crystal & space group & case & experiment & functional & remark & ionization potential [eV] \\
\hline
monoclinic ThTlTe$_2$Br & P2$_1$/m & (0 1 0) facet, 4.4 Å slab & - & GGA-PBEsol & - & 5.22 \\
Ca$_2$AgAuAs$_2$ & - & (11$\bar{2}$0)-oriented slab, thickness: approx. 9 Å & - & DFT-LDA & - & 4.20 \\
monoclinic aluminum niobate & C2/c & (0 1 0) facet, 10.1 Å slab & - & GGA-PBEsol & - & 6.97 \\
monoclinic tin selenide & P2$_1$/m & two-dimensional crystal, 2 layers thick & SnSe (orthorhombic (GeS-type, Pnma)): ionisation energy 4.92 eV ((100) face, XPS secondary cut-off) & EV93 & doubtful: the cells may differ in a second way, such as a distortion that only some of them made, so their differences needn't come from the stated change & 4.00 \\
Ag2SiSeTe2 & Cmc21 & (010) surface, 7.4 Å film & - & GGA-PBEsol & - & 5.12 \\
Sn4PtS3Se7 & Cm & sheet, 2 layers & - & r2SCAN+rVV10 & doubtful & 6.29 \\
orthorhombic BaMgS$_2$ & Pmmn & (1 0 0) facet, 12.5 Å slab & - & HISS & - & 5.66 \\
monoclinic SnTeS$_4$ & P2/m & two-dimensional crystal, 2 layers thick & - & optPBE-vdW & - & 6.10 \\
tetragonal Au$_2$BrI & P4$_2$cm & two-dimensional crystal, 2 layers thick & - & TASK & doubtful & 4.28 \\
rhombohedral MgTiN$_2$ & R$\bar{3}$m & (10$\bar{1}$0) facet, 3.5 Å slab & - & HSE & - & 4.47 \\
KNa$_2$Sb & - & (110)-oriented slab, thickness: approx. 8 Å & - & DFT-LDA & - & 3.53 \\
CdMn2Br6 & P-31m & sheet, 2 layers & - & DFT-LDA & - & 6.14 \\